Calculated properties

Crystal, Space group, Case, Theory, Remark, Result, experiment
GeBiSbTe4, -, "2D sheet, -0.5% in-plane biaxial strain", revPBE, -, E(ε) − E(0) 0.438 meV per atom; mean normal membrane stress (tension positive) -0.503 N/m, -
trigonal Te, P3221, -, PBEsol, -, Voigt–Reuss–Hill shear modulus 24.17 GPa; E_Hill 59.65 GPa; second-order elastic constant C11 55.21 GPa; second-order elastic constant C12 13.21 GPa; second-order elastic constant C13 34.34 GPa; second-order elastic constant C33 90.44 GPa, "shear modulus = 16 GPa (trigonal), Young's modulus = 41 GPa, C11 = 32.6 GPa (at room temperature, on a single crystal), C12 = 8.45 GPa (single crystal), C13 = 25.7 GPa (trigonal, single crystal, 298 K), C33 = 71.7 GPa (single crystal)"
ScBAs2, Amm2, -, SevenNet-0 (machine-learned potential), -, ΔEf -0.3 eV per atom, -
wurtzite SiC, -, ε_biax = +1.2% in the (10-10) plane, PBEsol, -, electron effective mass m* 0.36 m0, unstrained SiC (phase not stated): electron mass = 0.6 m_e
alpha-quartz-type GaAsO4, -, ε_biax = -0.8% in the (10-10) plane, PBEsol, -, atomic volume 14 Å^3/atom, "unstrained GaAsO4 (P3121): volume = 13.63 Å³/atom (293 K, diffraction)"
ferruccite (NaBF4), -, -, PBE, doubtful, hole effective mass mh* harmonically averaged over directions 6.614 m0, -
MnZnS2, Cm, -, PBEsol, -, lattice parameter along the a axis 6.488 Å; lattice constant b 3.813 Å; lattice parameter c 6.670 Å; density 3.922 g/cm3; average nearest-neighbor distance ⟨dNN⟩ 2.306 Å; lattice parameter β (conventional cell) 108.8 °, -
YNbCoAu, Amm2, under uniaxial strain of -0.75% in the [001] direction, SevenNet-l3i5 (machine-learned potential), -, atomic volume 19 Å^3/atom, -
PdPt3SiGe3, Pm, in the PdNi3SiGe3 lattice, PBEsol, -, D(E) averaged from about 0.2 eV below to about 0.2 eV above EF 0.207 states/eV per atom, -
La2Ag3Cu3Al4, Amm2, under uniaxial strain of +1.6% in the [010] direction, r2SCAN, -, calculated energy band gap 0.0 eV, -
rock-salt HgTe, -, initial structure: R-3m, PBEsol, -, density 10.05 g/cm3; average nearest-neighbor distance ⟨dNN⟩ 3.005 Å; lattice parameter along the a axis 6.009 Å; d_min(Hg–any atom) 3.005 Å, "HgTe (zincblende, F-43m): density = 8.08 g/cm³"
TaNbCN, P-6, -, r2SCAN, -, D(E) averaged from about 0.4 eV below to about 0.4 eV above EF 0.371 states/eV per atom, -
Sr2MnGaF9, P2_1, -, PBE+U, -, maximum spin magnetic moment on a single atom 4.660 μ_B, -
In3GaSe3S, -, "2D sheet, -1.5% in-plane biaxial strain", r2SCAN, -, calculated minimum direct energy gap 2.298 eV, -
Ru5GeSi2, P2/m, ε_biax = -1% in the (100) plane, PBE, -, atomic volume 13 Å^3/atom, -
PtRh3CuAl3, P4mm, -, r2SCAN, doubtful: it includes the strain energy of another functional's geometry, ΔEf -0.9 eV per atom, -